{"formula": "ScIrIn", "sg": "Pnma", "case": "nonmagnetic calculation", "xc": "r2SCAN", "V/N [Å^3/atom]": 19.4}
{"formula": "Sr₂FePtO₆", "sg": "P4mm", "xc": "r2SCAN+U", "V/N [Å^3/atom]": 12.2}
{"formula": "TlCdBr₃", "sg": "Pnma", "xc": "r2SCAN+rVV10", "calculated density [g/cm^3]": 6.28, "signed distance to the hull of all other phases (positive above) [meV per atom]": -16, "atomization energy per atom [eV atom⁻¹]": 2.66}
{"formula": "γ-CuBr", "sg": "F-43m", "xc": "DD-r2SCANH with spin-orbit coupling", "calculated electronic band gap [eV]": 2.64, "measured": "band gap 3.07 eV (1.6 K)"}
{"formula": "K₄Cu₄AlF₁₅", "sg": "P1̄", "xc": "r2SCAN", "V/N [Å^3/atom]": 13.1}
{"formula": "BeMnAl2O6", "sg": "P-1", "xc": "r2SCAN+U", "maximum atomic magnetic moment μ_max [Bohr magnetons]": 2.49, "energy gain of the FM state over the most stable alternative spin configuration [meV per magnetic atom]": -17}
{"formula": "PaPtSi", "sg": "P63/mmc", "xc": "r2SCAN", "net magnetization [Bohr magnetons per atom]": 0.14}
{"formula": "Na2HgSe2", "sg": "P3m1", "xc": "r2SCAN+rVV10", "bulk modulus B0 [GPa]": 32}
{"formula": "lithium tetrahydridoberyllate", "sg": "R3̄", "case": "compare: structure", "xc": "LDA", "volume V calculated within the local density approximation (LDA) [Å^3/atom]": 12.25, "LDA formation energy [eV atom⁻¹]": -0.348, "measured": "Li2BeH4 (P21/c): volume 8.76 Å³/atom (293 K, diffraction)"}
{"formula": "Mg₂Hf₈Re₃Rh₇", "sg": "R3m", "xc": "PBE", "V/N [Å^3/atom]": 17.1}
{"formula": "AgCd2GaS4", "sg": "I-4", "xc": "HSEsol", "net magnetization [Bohr magnetons per atom]": 0.00}
{"formula": "MnCoNiSb", "sg": "F4̄3m", "xc": "r2SCAN", "maximum atomic magnetic moment μ_max [Bohr magnetons]": 3.83, "saturation magnetization [T]": 1.27, "absolute spin polarisation at the Fermi level [%]": 52, "energy gain of the FM state over the most stable alternative spin configuration [meV per magnetic atom]": 30}